Computed values

tetragonal yttrium dicarbide (space group No. 139), +1% isotropic strain within the (001) plane; r2SCAN meta-GGA (remark: without LO-TO splitting); highest-frequency Γ mode without LO–TO splitting 1682 cm^-1
VAlCs₂Te₄ (space group No. 5); r2SCAN meta-GGA; atomic volume 42.2 Å³/atom
Pb₄MgSSe₄ (space group No. 160); HSE06 hybrid DFT; computed smallest direct gap 1.720 eV; hole effective mass mh* harmonically averaged over directions 0.783 mₑ
K5AuO2Te (space group P4/mmm); GGA-PBEsol; bulk elastic modulus 25 GPa
LaLuTa2O8 (space group C2); r2SCAN meta-GGA; hole effective mass mh* harmonically averaged over directions 1.919 mₑ; frequency of the highest optical mode at Γ in the computed cell 815.2 cm^-1; mixing enthalpy with respect to C2/c LuTaO₄ and C2/c LaTaO₄ 23.39 meV per atom
orthorhombic silicon disulfide (space group No. 72), ε_[100] = -3%, uniaxial; PET-MAD-S 1.6+D3(BJ) (machine-learned potential); atomic volume 24.3 Å³/atom; vs measured: unstrained SiS2 (Ibam): volume 24.96 Å³/atom (diffraction)
scandium oxysulfide (space group No. 15); GGA-PBEsol; atomic volume 13.6 Å³/atom; vs measured: Sc2O2S (P63/mmc): volume 13.43 Å³/atom (diffraction)
PbSn₂SiO₈ (space group No. 65), lattice fixed to that of Sn₂GeSiO₈; HSE06 hybrid DFT; computed smallest direct gap 3.235 eV